B2 NiMn (at 10 GPa) was studied in PET-OMat-S (machine-learned potential), where its volume equals 12 Å³ per atom. When NiMn (Pm-3m) at ambient pressure is measured, the volume is 13.23 Å³/atom (diffraction).
Within PBEsol, Pd3PtSe4S4 (P-1) is found to have a volume of 20 Å³ per atom.
K3PBr6 (Fm-3m) was studied in SevenNet-0 (machine-learned potential), where its volume equals 37 Å³ per atom.
Zr$_3$Hf$_5$Si$_8$ (Pmm2) (at 2 GPa) was studied in PBE, where its volume equals 18 Å³ per atom.
fluorite-type CoSi$_2$ was studied in LDA, where its volume equals 12 Å³ per atom. In the lab, it shows a volume of 12.87 Å³/atom (diffraction).
Within PET-MAD-S 1.6 (machine-learned potential), GaSb (I-4m2) (uniaxial [110] strain of -1.5%) is found to have a volume of 23 Å³ per atom.
Within SevenNet-0 (machine-learned potential), Pb3Zr2O7 (I4/mmm) is found to have a volume of 16 Å³ per atom.
NiCoO$_2$ (R-3m) was studied in r2SCAN, where its volume equals 9 Å³ per atom.
W2SeTe3 (P3m1) was studied in PBE+D3(BJ), where its volume equals 23 Å³ per atom.
Within r2SCAN, ZrSiO$_4$ (I4$_1$/amd) is found to have a volume of 11 Å³ per atom. In experiments on it, the volume is 10.90 Å³/atom (diffraction).
Within rev-vdW-DF2, Ge$_3$Br$_2$I$_4$ (P-3m1) is found to have a volume of 34 Å³ per atom.
CSi7 (Amm2) (+0.5% uniaxial strain along [010]) was studied in PBEsol, where its volume equals 17 Å³ per atom.
Within r2SCAN, In2Ga3AlP6 (P3m1) is found to have a volume of 22 Å³ per atom.
Zn$_2$SnGeO$_6$ (R3) (under biaxial strain of +2% in the (0001) plane) was studied in r2SCAN, where its volume equals 11 Å³ per atom.
Ru2CoNiSi8 (P4mm) (at 3 GPa) was studied in PBE, where its volume equals 14 Å³ per atom.
hcp Ni was studied in LDA, where its volume equals 10 Å³ per atom. In experiments on Ni (Fm-3m), the volume is 10.94 Å³/atom (diffraction).